{"compound": "TiN", "space_group": "P63/mmc", "system": "on the lattice of ZrN", "method": "LDA", "calculated band gap [eV]": 0.0, "measured": "unstrained TiN (phase not stated): band gap = 0 eV (metallic, no gap)"}
{"compound": "HgZnSTe", "space_group": "P4/mmm, No. 123", "method": "PBEsol", "E_form [eV per atom]": -0.1}
{"compound": "wurtzite GaAs", "space_group": "P63mc", "system": "+1.5% uniaxial strain along [0001], other dimensions held", "method": "MACE-MPA-0+D3(BJ) (machine-learned potential)", "remark": "without LO-TO splitting", "highest phonon wavenumber at q = 0 (without LO–TO splitting) [cm⁻¹]": 252, "measured": "GaAs (P63mc): highest zone-centre phonon = 267 cm⁻¹ (nanostructure, Raman scattering at room temperature)"}
{"compound": "Ca3Ag3AsP2", "space_group": "P-62c", "method": "r2SCAN", "configurational energy relative to the ordered P-62m structure containing 67% unlike pairs [meV atom⁻¹]": 4.776}